Sb₂SeTe₂ (R3m, No. 160), nanosheet, 3-layer | r2SCAN+D3(BJ) | calculated direct gap E_g,dir 0.173 eV; vs experimental value: bulk Sb2SeTe2 (alloy, R-3m): band gap 0.42 eV (98 K, FTIR)
TiVO₄ (010) (Cmmm, No. 65), 6.5 Å thin film | DFT-PBE | conduction band minimum below the vacuum level 5.3 eV
InAl₃P₄ (P4̄3m, No. 215), neutral missing In atom (V_In), 32 atoms per supercell | DFT-PBEsol | average outward breathing displacement of the defect's nearest neighbours -0.184 Å | max. displacement of host atoms 0.184 Å
SnSiGe₂ (112̄0) (P3m1, No. 156), H-terminated 4.1 Å slab | DFT-PBEsol | E_vac − E_VBM 5.4 eV
ZnPdZr₂ (110) (P4/mmm, No. 123), 7.1 Å thin film | DFT-PBEsol | mean nearest-neighbour (NN) spacing 2.793 Å | slab thickness between the outermost nuclei 5.183 Å | minimum nearest-neighbour distance 2.738 Å
W₂S₃Se (P3m1, No. 156), with +1% equibiaxial strain applied parallel to (0001) | PBE+D3(BJ) | lattice parameter a 3.216 Å | unit-cell parameter c 12.26 Å
MgGeO3 (C2/m), (100) surface, 10.7 Å film | MACE-MPA-0+D3(BJ) (machine-learned potential) | surface energy 1.1 J/m^2
BiSb₃SeTe₅ (Cm, No. 8) | DFT-PBEsol | ΔE_f -0.2 eV per atom
ZnSiN₂ (112̄0) (P3m1, No. 156), 9.1 Å thin film | HSEsol | calculated direct gap E_g,dir 2.305 eV
α-Ti (112̄0), 5.8 Å thin film | MACE-MPA-0 (machine-learned potential) | surface energy 1.8 J/m^2; vs experimental value: Ti (P63/mmc): mean surface energy 1.7 J/m²
SnGe (P-3m1), (10-10) surface, 7.4 Å film, hydrogen-capped | DFT-PBE | calculated bandgap 0.0 eV
AlSb (F4̄3m, No. 216) | r2SCAN+rVV10 (remark: doubtful: it includes the strain energy of another functional's geometry) | ΔE_f -0.2 eV per atom; vs experimental value: formation enthalpy -50.4 kJ/mol (298 K)